Simulation summary

Measurements on unstrained WB (I41/amd) find a volume of 10.27 Å³/atom (diffraction). HSE06 hybrid DFT gives β-WB [Cmcm] (+2.4% biaxial strain in the (001) plane) a mean atomic volume of 10.6 A^3/atom.